DFT results

At the PET-OMAD-S (machine-learned potential) level, KScS2 [R-3m] shows a volume per atom of 22.2 A^3/atom. When it is measured, the volume is 22.76 Å³/atom (292 K, diffraction).
According to WC, NaRbKAs [F-43m] has a N(E) within ~0.2 eV of EF of 0.970 states/eV per atom and a mean magnitude of the group velocity on the Fermi surface of 0.748 10⁵ m/s.
At the hybrid DFT (HSE06) level, GePdNi₂Si₂ [P4mm, tetragonal] shows a N(E) within ~0.2 eV of EF of 0.351 states/eV per atom.
At the GLLB-SC level, ZrGeC2 [P3m1] shows a reciprocal of the direction-averaged inverse hole effective mass of 1.314 m_0.
According to HISS+SOC, In₂GaAlSb₂As₂ [P1, triclinic] has a computed E_gap of 1.18 eV.
At the DFT-LDA level, RbNaBr2 [R-3m] shows a c13 of 17.93 GPa, a c33 of 34.55 GPa, a c44 of 16.51 GPa, a Poisson's ratio νH in the Hill approximation of 0.299, a longitudinal wave speed cL in a polycrystal of 3.078 km s⁻¹ and a speed of sound (shear waves, polycrystal) of 1.648 km s⁻¹.
At the HSE12s level, zinc-blende beryllium sulfide [F4̄3m, cubic] (+2% uniaxial strain along [110]) shows a computed E_gap of 3.98 eV. In experiments on unstrained BeS (F-43m), the band gap is 5.5 eV.
According to DFT (r2SCAN), AlBP₂ [R3m, rhombohedral] (at 6 GPa) has an a of 3.459 Å, a unit cell dimension c of 17.62 Å, a density ρ of 2.721 g/cm³, an avg. NN distance rNN of 2.054 Å, a shortest B nearest-neighbour distance of 1.949 Å and a longest B–neighbour distance in the first coordination sphere of 2.085 Å.
According to DFT (r2SCAN), Sc₂CoIn [Cmmm, orthorhombic] (remark: doubtful: it relaxed to a cell whose proportions differ from the given one's by over 8%) has a volume per atom of 19.1 A^3/atom.
According to BLYP, CrMn₂Ga [Fm3̄m, cubic] (-1.2% biaxial strain in the (001) plane) has a N(E) within ~0.2 eV of EF of 1.107 states/eV per atom, a mean magnitude of the group velocity on the Fermi surface of 2.465 10⁵ m/s, a spin polarization ratio near the Fermi energy of -41.63 % and a maximum spin magnetic moment on a single atom of 3.321 μB.
At the DFT (r2SCAN) level, VPd [P4/nmm, tetragonal] shows a N(E) within ~0.2 eV of EF of 0.990 states/eV per atom, a ħω_p (directional average) of 5.080 eV, a ħω_p,ab of 5.707 eV, a ρ0λ averaged over transport directions of 8.153 10⁻¹⁶ Ω m², a ρλ figure of merit for basal-plane transport of 6.439 10⁻¹⁶ Ω m² and an out-of-plane (c-axis) ρλ product of 17.43 10⁻¹⁶ Ω m².
According to DFT (PBEsol), Cd₃Hg₃S₄Te₂ [P3m1, trigonal] (remark: doubtful) has an average lattice thermal conductivity at 300 K of 0.825 W/m·K, a κL,c(300 K) of 0.369 W/m·K and a mean phonon thermal conductivity κph at 300 K, excluding phonon-isotope scattering of 0.833 W/m·K.
At the DFT (PBEsol) level, InGa₂As₃ [Imm2, orthorhombic] shows a density ρ of 5.430 g/cm³, an avg. NN distance rNN of 2.478 Å, an a of 4.100 Å, a lattice constant b of 12.30 Å, a unit cell dimension c of 5.808 Å and an average distance from the As site to its 4 nearest neighbors of 2.515 Å.
At the DFT (r2SCAN) level, rock-salt indium phosphide [Fm3̄m, cubic] (-2.25% uniaxial strain along [111], other dimensions held) shows a N(E) within ~0.2 eV of EF of 0.485 states/eV per atom, a mean magnitude of the group velocity on the Fermi surface of 7.091 10⁵ m/s, an E_strain of 4.675 meV atom⁻¹ and a σ_uniaxial (tensile > 0) of -3.213 GPa.
At the DFT (r2SCAN) level, BaPdAgIn [R3m, rhombohedral] shows a ΔEf of -0.51 eV atom⁻¹.
According to MACE-MPA-0 (machine-learned potential), Ge₂Sn₄Se₅Te [P3m1, trigonal] (remark: without LO-TO splitting) has a highest Γ-point phonon frequency of 175 cm⁻¹.